HSEsol run on orthorhombic KAuTe₂ (#47) finished: V/N = 36 A^3/atom
DFT (PBE) run on tetragonal SrAl₂Te₄ (#97) finished: V/N = 34 A^3/atom
DFT (r2SCAN) run on monoclinic RbRh₂O₄ (#10) finished: V/N = 15 A^3/atom
DFT (r2SCAN) run on hexagonal MgNiP (#194) finished: V/N = 15 A^3/atom
r2SCAN+rVV10 run on La2GeI2 (P63/mmc) finished: V/N = 38 A^3/atom; vs expt.: La2GeI2 (P-3m1): volume 37.29 Å³/atom (diffraction)
DFT (PBE) run on cubic LaMgZn₂ (#225) finished: V/N = 22 A^3/atom
r2SCAN+U run on hexagonal CsMnCl₃ (#194) finished: V/N = 29 A^3/atom; vs expt.: CsMnCl3 (R3m): volume 28.11 Å³/atom (diffraction)
DFT (r2SCAN) run on orthorhombic BaCaSn (#62) finished: V/N = 38 A^3/atom
DFT (PBE) run on rhombohedral LuGa(BO₃)₂ (#148) finished: V/N = 10 A^3/atom
r2SCAN+rVV10 run on RbCrTe2 (R3m) finished: V/N = 31 A^3/atom
r2SCAN+rVV10 run on orthorhombic La₂O₂(CN₂) (#69) finished: V/N = 16 A^3/atom
DFT (r2SCAN) run on DyAuSi (P63mc) finished: V/N = 20 A^3/atom
DFT (r2SCAN) run on hexagonal Mg₂NCl (#194) finished: V/N = 14 A^3/atom
DFT (r2SCAN) run on rhombohedral Mn₂FeNbO₆ (#146) finished: V/N = 11 A^3/atom
DFT (r2SCAN) run on monoclinic Re₃Be₂Si₄ (#5) finished: V/N = 12 A^3/atom
DFT (r2SCAN) run on tetragonal Li₂PrZn₄ (#139) finished: V/N = 18 A^3/atom
DFT (PBEsol) run on rhombohedral HfTaGaC (#160) finished: V/N = 15 A^3/atom
r2SCAN+rVV10 run on CsCdSb (P4/nmm) finished: V/N = 36 A^3/atom
DFT (r2SCAN) run on ErFe4P2 (P42/mnm), no spin finished: V/N = 12 A^3/atom
DFT (r2SCAN) run on cubic NaScPt₂ (#225) finished: V/N = 17 A^3/atom
DFT (r2SCAN) run on tetragonal K₄CuO₄ (#121) finished: V/N = 24 A^3/atom
r2SCANh run on K2PdF6 (P-3m1) finished: V/N = 14 A^3/atom; vs expt.: volume 14.68 Å³/atom (diffraction)
r2SCAN+U run on NaMnCl3 (R3c) finished: V/N = 23 A^3/atom; vs expt.: NaMnCl3 (R-3): volume 23.36 Å³/atom (diffraction)
DFT (r2SCAN) run on orthorhombic HfOsB₂ (#62) finished: V/N = 11 A^3/atom